Computed values

optB88-vdW predicts that NbRu [P4/mmm] (at 3 GPa) has an average volume per atom of 15.9 A^3/atom. In experiments on NbRu (P4/mmm) at ambient pressure, the volume is 15.88 Å³/atom (diffraction).